Calculated properties

Calculations on AlB2-type YB₂ in P6/mmm, #191 with r2SCAN yield a bulk resistivity at room temperature of 15 micro-ohm cm. In experiments on YB2 (P6/mmm), the resistivity is 39 μΩ cm (298 K).

With PBEsol, we obtain for hcp Mg in P6₃/mmc, #194 (remark: doubtful) a bulk resistivity at room temperature of 4 micro-ohm cm. In the lab, it shows a resistivity of 4.46 μΩ cm (hcp, 293 K).

With PBEsol, we obtain for AlB2-type ZrB₂ (-0.8% isotropic strain within the (11-20) plane) a bulk resistivity at room temperature of 5 micro-ohm cm. Experiment gives unstrained ZrB2 (AlB2-type hexagonal, P6/mmm) a resistivity of 10 μΩ cm (ceramic, 300 K, four-probe ac resistivity).

With PBEsol, we obtain for WMo in P4/nmm a bulk resistivity at room temperature of 6 micro-ohm cm.

With r2SCAN, we obtain for NbW in Pm-3m (1 + 1 superlattice) a bulk resistivity at room temperature of 5 micro-ohm cm.

Calculations on the Ni-Cu-Al compound NiCuAl₂ in P4/mmm, #123 with PBEsol yield a bulk resistivity at room temperature of 6 micro-ohm cm.

With PBEsol, we obtain for B2 ScCu in Pm-3m, #221 (at the lattice parameters of ScPt) a bulk resistivity at room temperature of 26 micro-ohm cm.

With r2SCAN, we obtain for rock-salt ScS (+0.8% axial strain in the [001] direction) a bulk resistivity at room temperature of 37 micro-ohm cm. When unstrained ScS (Fm-3m) is measured, the resistivity is 20 μΩ cm (300 K).

Calculations on NaCl-type YS (under uniaxial strain of +2% in the [110] direction, other dimensions fixed) with PBEsol yield a bulk resistivity at room temperature of 22 micro-ohm cm.

Calculations on rock-salt ZrN in Fm-3m, #225 (-2.25% (001) biaxial strain, out-of-plane dimension fixed) with r2SCAN yield a bulk resistivity at room temperature of 12 micro-ohm cm. Measurements on unstrained ZrN (rock-salt, Fm-3m) find a resistivity of 13.6 μΩ cm (bulk, approximate).

Calculations on rock-salt LuS with r2SCAN yield a bulk resistivity at room temperature of 27 micro-ohm cm.

With PBEsol, we obtain for TiMo3Al2C2 in P3m1 a bulk resistivity at room temperature of 20 micro-ohm cm.

With PBEsol, we obtain for the Zr-Ag compound Zr₂Ag in I4/mmm, #139 (+1.5% (001) biaxial strain, out-of-plane dimension fixed) a bulk resistivity at room temperature of 27 micro-ohm cm.

With PBEsol, we obtain for HfTaN2 in P-6m2 (on the lattice of HfMoN2) a bulk resistivity at room temperature of 18 micro-ohm cm.

Calculations on L21 TiRu₂Al with PBEsol yield a bulk resistivity at room temperature of 22 micro-ohm cm.

With r2SCAN, we obtain for Nb₂InC MAX phase a bulk resistivity at room temperature of 24 micro-ohm cm.

Calculations on the Ru-Al compound RuAl in P-6m2, #187 (at the lattice parameters of RuCu) with PBEsol yield a bulk resistivity at room temperature of 8 micro-ohm cm. Experiment gives unstrained RuAl (Pm-3m) a resistivity of 14.3 μΩ cm (polycrystal, 300 K, van der Pauw).

Calculations on body-centered cubic K (under 1 GPa pressure) with PBEsol yield a bulk resistivity at room temperature of 2 micro-ohm cm. In the lab, K (Im-3m) at ambient pressure shows a resistivity of 7.39 μΩ cm (polycrystal, 298 K).

Calculations on the Ta-Mo compound TaMo₂ in P-3m1, #164 (at the lattice parameters of WMo₂) with PBEsol yield a bulk resistivity at room temperature of 4 micro-ohm cm.

With PBEsol, we obtain for nickel silicide (NiSi₂) in Fm-3m, #225 (-2.25% axial strain in the [001] direction) a bulk resistivity at room temperature of 11 micro-ohm cm. In the lab, unstrained NiSi2 (Fm-3m) shows a resistivity of 50 μΩ cm.

Calculations on epsilon-TiH₂ in I4/mmm, #139 with PBEsol yield a bulk resistivity at room temperature of 24 micro-ohm cm. Experimentally, TiH2 (Fm-3m) has a resistivity of 71 μΩ cm (polycrystal, 298 K, AC impedance at 10 Hz).

Calculations on rock-salt ZrC in Fm-3m, #225 with PBEsol yield a bulk resistivity at room temperature of 16 micro-ohm cm. Experiment gives it a resistivity of 42 μΩ cm (cubic (A1)).

With r2SCAN, we obtain for Ag in Fm-3m, #225 a bulk resistivity at room temperature of 2 micro-ohm cm. Experiment gives it a resistivity of 1.61 μΩ cm (bulk).

Calculations on the Li-Ga compound Li₃Ga₂ in R-3m, #166 with r2SCAN yield a bulk resistivity at room temperature of 12 micro-ohm cm.

Calculations on delta-NbH₂ (-2.4% axial strain in the [001] direction) with r2SCAN yield a bulk resistivity at room temperature of 13 micro-ohm cm.

With r2SCAN, we obtain for Mo in Im-3m, #229 (sheared by +1.5% between the [110] and [001] axes) a bulk resistivity at room temperature of 5 micro-ohm cm. As measured, unstrained Mo (Im-3m) has a resistivity of 5 μΩ cm (bulk).

Calculations on TiVCN in P3m1, #156 with r2SCAN yield a bulk resistivity at room temperature of 29 micro-ohm cm.

Calculations on Pt in Fm-3m (+1.2% biaxial strain in the (001) plane) with r2SCAN yield a bulk resistivity at room temperature of 11 micro-ohm cm. In experiments on unstrained Pt (Fm-3m), the resistivity is 10 μΩ cm (293 K, wire).

With PBEsol, we obtain for cubic Laves phase ZrMo₂ (under 10 GPa pressure) a bulk resistivity at room temperature of 12 micro-ohm cm.

Calculations on B2 TiRu in Pm-3m, #221 with PBEsol yield a bulk resistivity at room temperature of 5 micro-ohm cm.

With r2SCAN, we obtain for fcc Ca in Fm-3m (at 1 GPa) a bulk resistivity at room temperature of 7 micro-ohm cm. In the lab, Ca (Fm-3m) at ambient pressure shows a resistivity of 3.6 μΩ cm (273 K).

Calculations on rock-salt ScAs in Fm-3m, #225 with PBEsol yield a bulk resistivity at room temperature of 14 micro-ohm cm. Experimentally, it has a resistivity of 219 μΩ cm (powder, 300 K, four-lead).